We ran rev-vdW-DF2 on 1T-titanium(IV) selenide and found that its volume per atom is 21.4 Å³/atom. Experiment gives it a volume of 21.80 Å³/atom (diffraction). We ran PBEsol on Ca2MgSbBi (space group Cmc2_1) and found that its K_0 is 36 GPa. We ran PBEsol on ordered ZnSe0.8Te0.2 (space group P3m1) and found that its mass density is 5.443 g/cc, its average nearest-neighbor distance is 2.458 Å, its a is 4.043 Å, its c-axis length is 33.20 Å and its ⟨d⟩ from the Zn site to its 4 NNs is 2.482 Å. We ran PBEsol on Sc4RuCo (space group P4/mmm) and found that its a is 3.148 Å, its c-axis length is 11.40 Å, its mass density is 4.991 g/cc, its average nearest-neighbor distance is 2.687 Å, its shortest center-to-vertex distance in the Ru coordination polyhedron is 2.703 Å and its distance from Ru to its farthest first-shell neighbor is 2.703 Å. When Zr2TiVS8 (space group P-3m1) (pressure: 2 GPa) is calculated with BEEF-vdW, the volume per atom is 20.4 Å³/atom. When Fe2NiPdTe8 (space group C2/m) is calculated with PBEsol, the mass density is 8.031 g/cc, the average nearest-neighbor distance is 2.536 Å, the a is 10.66 Å, the cell parameter along the b axis is 7.593 Å, the c-axis length is 8.450 Å and the lattice parameter β (conventional cell) is 128.3 °. We ran HSE06 on Ga5N2P2As (space group Imm2) (+1% uniaxial strain parallel to [010]) and found that its calculated energy gap is 1.35 eV. When NaLi2AcP2 (space group P-3m1) (-1.6% uniaxial strain parallel to [0001]) is calculated with HSE12, the strong-absorption edge at α = 10 × 10⁴ cm⁻¹ is 2.334 eV, the reflectance R at λ = 589 nm is 30.00 %, the real part of the complex refractive index at 589 nm is 3.420, the extinction coefficient k at 589 nm is 0.074, the real part of the complex refractive index at 193 nm is 2.213 and the extinction coefficient k at 193 nm is 2.384. When γ-magnesium dihydride (+1.6% uniaxial strain parallel to [010]) is calculated with HSE06, the distance from H to its farthest first-shell neighbor is 2.000 Å and the average transverse strain is -0.350 %. We ran r2SCAN on CdZnTe2 (space group Pna21) (-3.6% uniaxial strain along [001], other dimensions held) and found that its hole effective mass (harmonic mean over directions) is 0.242 m₀, its energy relative to the unstrained structure is 11.89 meV/atom and its applied uniaxial stress (σ > 0 for tension) is -3.235 GPa. When zinc blende Si0.5Sn0.5 is calculated with LDA, the relative total energy (P3m1 phase taken as zero) is -7.89 meV/atom. We ran r2SCAN on Ta5Mn4Ni (space group P4/mmm) and found that its volume per atom is 14.2 Å³/atom. We ran r2SCAN on ordered AlAs0.375Sb0.625 (space group R3m) and found that its effective mass of electrons is 0.14 m₀. We ran HSE06+BSE on scheelite-type zirconium(IV) silicate ((110) in-plane biaxial strain of +0.75%) and found that its electron–hole binding energy of the lowest direct excitonic state is 0.791 eV, its photon energy of the first optically allowed exciton resonance is 5.305 eV and its refractive index at λ = 589 nm from the Bethe–Salpeter equation is 2.116. Experiment gives unstrained ZrSiO4 (zircon) a refractive index of 1.923 (at 589 nm, 293 K, birefringent crystal). We ran WC on WIrCoCu (space group F-43m) (remark: doubtful) and found that its density of states N(E) averaged over approximately E_F ± 0.2 eV is 0.575 states/eV per atom and its maximum local spin moment is 0.935 Bohr magnetons. When body-centered cubic nickel is calculated with BEEF-vdW, the volume per atom is 11.1 Å³/atom. When Ni (Fm-3m) is measured, the volume is 10.94 Å³/atom (diffraction). When ordered Si0.5Ge0.375Sn0.125 (space group Amm2) (pressure: 1 GPa) is calculated with r2SCAN, the volume per atom is 22.5 Å³/atom. When Al2SSe2 (space group Cc) is calculated with HSE06, the calculated direct gap E_g,dir is 3.695 eV and the hole effective mass (harmonic mean over directions) is 0.781 m₀. We ran r2SCAN on GaN4 (space group C2/m) and found that its density of states N(E) averaged over approximately E_F ± 0.2 eV is 0.294 states/eV per atom. When LiBi2NbO6 (space group R3) is calculated with HSE06, the heat of formation is -1.90 eV per atom. We ran PBEsol on Ba2TlPCl2 (space group P-6m2) ((0001) in-plane biaxial strain of +1.5%) and found that its volume per atom is 33.9 Å³/atom. When FePt3 (space group I4/mmm) (-1.5% biaxial strain in the (001) plane) is calculated with PBEsol, the density of states N(E) averaged over approximately E_F ± 0.2 eV is 1.118 states/eV per atom, the average v_F is 2.872 10⁵ m/s, the spin polarization near E_F is -13.54 %, the maximum local spin moment is 3.049 Bohr magnetons, the orbital magnetic moment μ_L of the most magnetic species is 0.097 Bohr magnetons and the energy relative to the unstrained structure is 6.403 meV/atom. Experiment gives unstrained FePt3 (Cu3Au type, Pm-3m) an ordered moment of 3.3 μB (for Fe, 0 K, saturation moment). We ran r2SCAN on Zr3PtNiAgAl3 (space group P-62m) and found that its volume per atom is 17.5 Å³/atom. We ran GLLB-SC on Pb2Ti4O9F2 (space group C2/m) ((010) in-plane biaxial strain of +1%) and found that its calculated energy gap is 4.15 eV. Experimentally, unstrained Pb2Ti4O9F2 (C2/m) has an optical gap of 3.0 eV (at an unstated temperature, by diffuse reflectance spectroscopy).